Simulation summary

Crystal; Space group; Case; Theory; Result; experimental value
carobbiite (KF); -; biaxially strained by -1% in the (001) plane; PBEsol+D3; computed Eg 6.34 eV; unstrained KF (rocksalt, Fm-3m): band gap 10.7 eV
β-LiAg; No. 221; -; r2SCAN meta-GGA; cell volume per atom 15.5 A^3/atom; volume 15.90 Å³/atom (diffraction)